LiSrLa₃MnO₈ in Amm2, No. 38 / r2SCAN+U / volume: 13.1 Å³ per atom
Co₃InSnGe in Cmmm, No. 65 / r²SCAN / volume: 16.4 Å³ per atom
LiLaTe₂ in I4₁/amd, No. 141 / r2SCAN+rVV10 / volume: 32.1 Å³ per atom
Ca2Pd2Cd in Immm / r²SCAN / volume: 22.6 Å³ per atom
CsLiF₂ in C2/c, No. 15 / r2SCAN+rVV10 / volume: 17.2 Å³ per atom [measured: volume 17.88 Å³/atom (diffraction)]
hexagonal CsNiF3 in P63/mmc / r2SCAN+U / volume: 17.6 Å³ per atom [measured: volume 17.60 Å³/atom (diffraction)]
HfTi₃ in Pm3̄m, No. 221 / GGA-PBE / volume: 18.7 Å³ per atom
Be₃BC in Cmcm, No. 63, treated as non-magnetic / r²SCAN / volume: 7.2 Å³ per atom
Cs₃Au₃Sb₂ in Cmce, No. 64 / r²SCAN / volume: 40.1 Å³ per atom
KTaMoO₆ in R3, No. 146 / r²SCAN / volume: 16.8 Å³ per atom
Li₄Fe₂Zr₂O₉ in P1̄, No. 2 / r2SCAN+U / volume: 10.6 Å³ per atom
FePdF₆ in R3̄, No. 148 / r²SCAN / volume: 12.7 Å³ per atom
PuNiGa in P-62m / r²SCAN / volume: 17.6 Å³ per atom
AgPbF₆ in P1̄, No. 2 / r²SCAN / volume: 15.3 Å³ per atom
spinel ZnAl₂S₄ / HSE06 / volume: 18.0 Å³ per atom [measured: volume 17.88 Å³/atom (diffraction)]
UNbO₄Cl₂ in P2₁/m, No. 11 / r2SCAN+rVV10 / volume: 17.3 Å³ per atom
BeMoO₄ in P3₁21, No. 152 / r2SCAN+U / volume: 14.3 Å³ per atom
TlBiF₆ in R3̄, No. 148 / GGA-PBE / volume: 19.0 Å³ per atom
PtCuAl in P3̄m1, No. 164 / r²SCAN / volume: 13.6 Å³ per atom
PbCl₄ in Pmmn, No. 59 / GGA-PBE / volume: 31.6 Å³ per atom [measured: PbCl4 (C2/c): volume 30.40 Å³/atom (150 K, diffraction)]
LiCo(SO4)F in P-1 / r²SCAN / volume: 11.0 Å³ per atom
MnGe4Te5 in P3m1 / r²SCAN / volume: 30.0 Å³ per atom
Y₂Pt₃Si in P1̄, No. 2 / r²SCAN / volume: 19.2 Å³ per atom
Cs2HgPdCl6 in P4/mmm / r2SCAN+rVV10 / volume: 27.2 Å³ per atom [measured: Cs2HgPdCl6 (I4/mmm): volume 30.03 Å³/atom (diffraction)]